When trigonal C4 Si2 Ti1 W1 [P3m1] is calculated with r2SCAN+SOC, the formation energy per atom is -0.05 eV per atom.
When rhombohedral F6 Hg1 Rh1 [R3̄] is calculated with DFT (PBEsol) (remark: without LO-TO splitting), the ω_max(Γ) is 561 cm^-1.
When tetragonal Ag1 Al6 La1 [P4/mmm] (lattice parameters set to SrAgAl₆ values) is calculated with DFT (PBEsol), the DOS near E_F (about ±0.2 eV) is 0.352 states/eV per atom.
When trigonal Bi2 Ga2 In1 P1 [P3m1] is calculated with PET-MAD-S 1.6 (machine-learned potential), the volume is 29.9 Å^3/atom.
We ran DFT (PBEsol) on tetragonal Ga1 Mn1 Ti1 [I4mm] and found that its stiffness matrix element C33 is 242.9 GPa, its stiffness matrix element C44 is 102.8 GPa, its ν_H is 0.274, its polycrystalline longitudinal sound velocity is 6.401 km s⁻¹, its polycrystalline transverse sound velocity is 3.572 km s⁻¹ and its θ_D from the mean sound velocity is 500.2 K.
When tetragonal Mg4 Rb1 Sb3 [P4/mmm] is calculated with WC, the effective mass of electrons is 0.34 m0.
When hexagonal Ga3 Ge2 Sc3 Zn1 [P6̄2m] is calculated with HSE06 hybrid DFT, the DOS near E_F (about ±0.2 eV) is 0.305 states/eV per atom.
When tetragonal Ca1 Fe2 Si2 [I4/mmm] (uniaxial strain ε = +2% along [100]) is calculated with TPSS, the DOS near E_F (about ±0.2 eV) is 0.726 states/eV per atom, the spin polarization around the Fermi energy is -37.89 % and the maximum spin magnetic moment on a single atom is 1.645 μ_B.
We ran r2SCAN0 on K2Na2SeTe [P4mm] and found that its calculated min. direct gap is 3.757 eV.
We ran DFT (PBEsol) on rhombohedral Ge3 Sn1 [R3̄m] (uniaxial strain ε = +1% along [112̄0]) and found that its lowest q = 0 optical phonon frequency ν_opt (minus sign if imaginary) is 36.49 cm^-1.
We ran HSEsol on alpha-NaFeO2-type SrHfN2 [R-3m] (+2% biaxial strain in the (0001) plane, other dimensions held) and found that its calculated min. direct gap is 1.790 eV.
We ran SOGGA11-X on cubic antiperovskite Sr₃SnO and found that its volume is 27.5 Å^3/atom.
When zinc-blende GaSb [F4̄3m] (applied [110]–[001] shear of +0.75%) is calculated with DFT (PBEsol), the E_strain is 0.184 meV atom⁻¹ and the shear stress is 0.277 GPa.
We ran r2SCAN+rVV10+SOC on Ca2RuZn6 [P-3m1] and found that its DOS near E_F (about ±0.2 eV) is 0.377 states/eV per atom.
When Cu2HgSiSTe2Se [Cm] (+1.2% shear strain between [001] and [010]) is calculated with r2SCAN meta-GGA, the E_strain is 0.297 meV atom⁻¹ and the shear stress is 0.324 GPa.
When tetragonal Ba1 Ca2 P1 Sb1 [P4mm] is calculated with HSE06 hybrid DFT, the volume is 38.3 Å^3/atom.
We ran r2SCAN+SOC on hexagonal Cu1 Lu1 Si1 [P6₃mc] (biaxially strained by +3% in the (0001) plane) and found that its calculated VBM–CBM gap is 0.00 eV.
We ran WC on orthorhombic As1 In2 Sc4 Te1 [Cmmm] and found that its calculated VBM–CBM gap is 0.00 eV.
We ran SevenNet-0 (machine-learned potential) on orthorhombic Ba1 Ca1 Cd1 Sb2 [Cmc2₁] and found that its lowest q = 0 optical phonon frequency ν_opt (minus sign if imaginary) is 34.33 cm^-1.
We ran DFT (PBEsol) on tetragonal Al1 S2 Tl1 [I4̄m2] and found that its calculated VBM–CBM gap is 1.44 eV.
When H2MgO2 [Cm] is calculated with DFT (PBEsol), the one-third of the trace of the high-frequency dielectric tensor is 2.742 and the n_avg (long-wavelength limit, mean over directions) is 1.656. Experiment gives H2MgO2 (brucite, P-3m1) an electronic permittivity of 2.5 (single crystal, along c, square of measured refractive index) and a refractive index of 1.566 (at 589 nm).
We ran AM05 on T′-La₂CuO₄ and found that its volume is 14.1 Å^3/atom. Measurements on La2CuO4 (Cmce) find a volume of 13.58 Å³/atom (diffraction).
When cubic Cu1 N1 Nb3 [Pm3̄m] is calculated with MACE-MPA-0 (machine-learned potential), the volume is 14.9 Å^3/atom.
When orthorhombic C1 Ge3 Si2 [Imm2] (external pressure of 10 GPa) is calculated with DFT (PBEsol) (remark: without LO-TO splitting), the ω_max(Γ) is 705 cm^-1.